Compound, Space group, Case, Method, Remark, Result, observed
La2Au6Al, P-3m1, -, HSE06 hybrid DFT, -, density of states within about 0.4 eV of the Fermi level 0.389 states/eV per atom, -
HfP4Zr3, "Pm-3m, No. 221", -, HISS, -, density of states within about 0.4 eV of the Fermi level 0.354 states/eV per atom, -
Fe3Ge, "Pm-3m, No. 221", -, r2SCAN-L, -, density of states within about 0.4 eV of the Fermi level 0.692 states/eV per atom; spin polarisation near the Fermi level -23.87 %; largest spin moment on one atom 2.362 μB, "ordered moment = 2.2 μB (for Fe, magnetization and Mossbauer spectroscopy)"
Ge2HfNbNi, "C2/m, No. 12", "point defect Al_Ni, 1/6 substitution", r2SCAN+rVV10, -, density of states within about 0.4 eV of the Fermi level 0.405 states/eV per atom, -
cubic perovskite BaNbO3, -, "point defect Na_Nb, 1/8 substitution", r2SCAN meta-GGA, doubtful, density of states within about 0.4 eV of the Fermi level 0.186 states/eV per atom, -
Ta3Ni, Pm-3n, "Sc substituting for Ta, 1 in 24", rVV10, -, density of states within about 0.4 eV of the Fermi level 0.912 states/eV per atom, -
CaPd4Sn2, "I4/mcm, No. 140", "point defect Li_Pd, 1/16 substitution", r2SCAN meta-GGA, -, density of states within about 0.4 eV of the Fermi level 0.381 states/eV per atom, -
PdAl2, Fm-3m, "Fe substituting for Al, 1 in 16", DFT-LDA, -, density of states within about 0.4 eV of the Fermi level 0.479 states/eV per atom; spin polarisation near the Fermi level -18.58 %; net spin moment of the cell 2.192 μB; largest spin moment on one atom 2.505 μB, -
Ta3V2S8, C2/m, -, r2SCAN meta-GGA, -, density of states within about 0.4 eV of the Fermi level 0.430 states/eV per atom; spin polarisation near the Fermi level -1.54 %; largest spin moment on one atom 1.999 μB, -
C14 Laves phase ScTc2, -, "point defect Mg_Sc, 1/12 substitution", SCAN+rVV10, -, density of states within about 0.4 eV of the Fermi level 0.790 states/eV per atom, -
Al2Hf3Nb, "P-3m1, No. 164", "point defect W_Hf (11-fold site), 1/18 substitution", MS-B86bl, -, density of states within about 0.4 eV of the Fermi level 0.737 states/eV per atom, -
CoNPdSr2, "P4/mmm, No. 123", -, HSE06 hybrid DFT, -, density of states within about 0.4 eV of the Fermi level 0.309 states/eV per atom, -
As3La2Pd4Te, "P-4m2, No. 115", "point defect Bi_As (4-fold site), Bi doping level: 16.7%", HSE06 hybrid DFT, -, density of states within about 0.4 eV of the Fermi level 0.352 states/eV per atom, -
AlCTi3, "R-3m, No. 166", "point defect Tl_Al, 1/7 substitution", r2SCAN meta-GGA, -, density of states within about 0.4 eV of the Fermi level 0.655 states/eV per atom, -
Ta2RhAl3, P63/mmc, "Nb substituting for Ta, 1 in 12", r2SCAN meta-GGA, -, density of states within about 0.4 eV of the Fermi level 0.563 states/eV per atom, -
Ca4SnZn3, "R-3m, No. 166", -, MS-B86bl, -, density of states within about 0.4 eV of the Fermi level 0.581 states/eV per atom, -
BCCuY, "P4/nmm, No. 129", "point defect Mn_Cu, 1/8 substitution", DFT-LDA, -, density of states within about 0.4 eV of the Fermi level 0.290 states/eV per atom, -
C4N4TaZr7, "Pm, No. 6", "point defect Mo_Zr (site 3 of 7), 1/21 substitution", optB88-vdW, -, density of states within about 0.4 eV of the Fermi level 0.318 states/eV per atom, -
AlTa8, "I4/mmm, No. 139", "neutral point defect V_Ta (next to 2 Al and 12 Ta), 27-atom host supercell", r2SCAN meta-GGA, -, density of states within about 0.4 eV of the Fermi level 0.980 states/eV per atom, -
AsGa2N, "Pm, No. 6", "neutral point defect V_Ga (site 3 of 6), 24-atom host supercell", BEEF-vdW, -, density of states within about 0.4 eV of the Fermi level 0.209 states/eV per atom, -
BiIn2Mg, "P4/mmm, No. 123", "point defect Tl_In, 1/16 substitution", r2SCAN+SOC, -, density of states within about 0.4 eV of the Fermi level 0.408 states/eV per atom, -
BrCs2I5Ta, "I4mm, No. 107", "point defect S_Br, 1/4 substitution", DFT (PBEsol), -, density of states within about 0.4 eV of the Fermi level 0.618 states/eV per atom, -
MoTa24W11, "Cm, No. 8", -, HSE03, -, density of states within about 0.4 eV of the Fermi level 0.846 states/eV per atom, -
Ti8Ta2C5, P-1, -, HSE06 hybrid DFT, -, density of states within about 0.4 eV of the Fermi level 0.487 states/eV per atom, -
As3Nb5P5Ta3, "Cm, No. 8", -, HISS, -, density of states within about 0.4 eV of the Fermi level 0.126 states/eV per atom, -
AuNb6Ru, "Pm-3, No. 200", "point defect Li_Au, 1/4 substitution", r2SCAN+SOC, -, density of states within about 0.4 eV of the Fermi level 0.750 states/eV per atom, -
Ca2Cu3Ge4Zn, "P-4m2, No. 115", "neutral point defect V_Ca, 30-atom host supercell", DFT-LDA, -, density of states within about 0.4 eV of the Fermi level 0.360 states/eV per atom, -
Mg3Y, "Pm-3m, No. 221", "neutral point defect Y_Mg, 32-atom host supercell", HSE06 hybrid DFT, -, density of states within about 0.4 eV of the Fermi level 0.615 states/eV per atom, -
F6HgRh, "R-3, No. 148", "neutral point defect V_Hg, 32-atom host supercell", DFT (PBEsol), -, density of states within about 0.4 eV of the Fermi level 0.494 states/eV per atom; spin polarisation near the Fermi level -76.63 %; net spin moment of the cell 6 μB; largest spin moment on one atom 0.851 μB, -
NbS5Te3W3, "P3m1, No. 156", "neutral point defect V_Te (site 3 of 3), 36-atom host supercell", r2SCAN+rVV10, -, density of states within about 0.4 eV of the Fermi level 0.172 states/eV per atom, -
YCu3Ga2, Cmmm, -, BEEF-vdW, -, density of states within about 0.4 eV of the Fermi level 0.376 states/eV per atom, -
N3NbTa5, "R3, No. 146", "point defect Sb_Ta (site 3 of 3), 1/20 substitution", SCAN+rVV10, -, density of states within about 0.4 eV of the Fermi level 0.444 states/eV per atom, -